Calculated properties

BaSrMn$_4$O$_6$ (C2/m, monoclinic) by PET-OMat-S (machine-learned potential) (remark: doubtful: it relaxed to a cell whose proportions differ from the given one's by over 8%) => min. optical phonon freq. at Γ (imag. as negative) 46.69 cm⁻¹
LaCo2 (Fd-3m), no spin by vdW-DF-C09 => density of states within about 0.2 eV of the Fermi energy 1.438 states/eV per atom
Sc$_4$SnAsTe$_2$ (P2/m, monoclinic), at the lattice parameters of Sc$_4$GeAsTe$_2$ by GGA-PBEsol => density of states within about 0.2 eV of the Fermi energy 0.365 states/eV per atom, polycrystalline shear modulus in the Voigt-Reuss-Hill approximation 46.03 GPa, E$_{VRH}$ 117.7 GPa, Hill-averaged Poisson ratio 0.278, polycrystalline P-wave velocity 5.054 km/s, transverse elastic wave velocity in the polycrystal 2.801 km/s
Ni3S (C2/m), +3.6% shear strain between [010] and [100] by r²SCAN => average nearest-neighbor distance 2.188 angstrom, minimum first-shell coordination distance d$_{min}$ of S 2.165 angstrom, d$_{max}$ from S to its first coordination shell 2.528 angstrom
SrNb2O6 (Pmma) by M06-SX => lowest photon energy hν with α ≥ 10 μm⁻¹ 5.053 eV, power reflection coefficient at 589 nm 13.56 %, refractive index at a wavelength of 589 nm 2.166, extinction coefficient k at 589 nm 0.000, refractive index at a wavelength of 193 nm 2.620, extinction coefficient k at 193 nm 1.193
wurtzite ZnTe (P63mc), -2.4% biaxial strain in the (10-10) plane by bond-order (force field) => E$_{strain}$ 9.342 meV per atom, half-trace of the in-plane stress tensor (compression negative) -2.295 GPa
Zr4GaSi (I422), at 1.5 GPa by PET-OMAD-S (machine-learned potential) => atomic volume 19.0 Å³ per atom
MgBH$_5$ (C2/c, monoclinic) by r²SCAN => average electron effective mass 0.61 mₑ
GeIBr$_2$ (C2/m, monoclinic), P = 2 GPa by GW (G₀W₀@r2SCAN) => calculated min. direct gap 4.360 eV
Sc2Rh4Ag2B (I4/mmm) by LDA => density of states within about 0.2 eV of the Fermi energy 0.319 states/eV per atom
CsRb3Cu2Sn2 (Pm), -0.5% biaxial strain in the (010) plane by GGA-PBEsol => calculated bandgap 0.00 eV
layered lithium niobite, +3% uniaxial deformation along [1$\bar{1}$00] by GGA-PBEsol => hole effective mass m$_h$* harmonically averaged over directions 0.604 mₑ, E$_{strain}$ 9.738 meV per atom, uniaxial tensile stress (negative in compression) 11.20 GPa
BiRuO$_3$ (Pm$\bar{3}$m, cubic) by rev-vdW-DF2 => total magnetic moment per atom 0.18 Bohr magnetons per atom
CsK2Cl3 (P-3m1) by HSE => K$_0$ 15 GPa
PbCdSn4S6 (P2/m) by MACE-MPA-0 (machine-learned potential) => K$_0$ 54 GPa
YCo$_2$Ge$_2$ (I4/mmm, tetragonal) by r²SCAN => atomic volume 15.5 Å³ per atom
Zn$_7$S$_5$SeTe (R3m, rhombohedral) by Stillinger-Weber (force field) => min. optical phonon freq. at Γ (imag. as negative) 32.29 cm⁻¹
K$_3$BBi$_2$ (C2/c, monoclinic) by HSE => E$_f$ -0.09 eV atom⁻¹
sodium tin trichloride (NaSnCl$_3$) (Pm, monoclinic) by r²SCAN => calculated min. direct gap 3.830 eV
Hf2ZrTiO8 (Pm), +3% uniaxial strain along [001] by r²SCAN => average electron effective mass 1.50 mₑ
MgLa$_3$Ru (Pm$\bar{3}$m, cubic), ε$_{biax}$ = +0.5% in the (001) plane by AM05 => atomic volume 33.2 Å³ per atom
C$_{16}$H$_{24}$B$_2$P$_2$ (P$\bar{1}$, triclinic) by r2SCAN+D3(BJ) => atomic volume 9.3 Å³ per atom [measured: volume = 9.55 Å³/atom (99 K, diffraction)]
CaPt$_2$GaPb (P4/nmm, tetragonal), -2.4% biaxial strain in (001), no Poisson relaxation by LAK => calculated bandgap 0.00 eV
NbW2Ge2Si4 (Fmm2), -1.5% uniaxial strain along [010] by r²SCAN => a-axis lattice constant 4.645 angstrom, unit-cell edge length b 7.915 angstrom, c lattice constant 13.91 angstrom, volumetric mass density 9.330 g/cm^3, average nearest-neighbor distance 2.614 angstrom, minimum first-shell coordination distance d$_{min}$ of Si 2.588 angstrom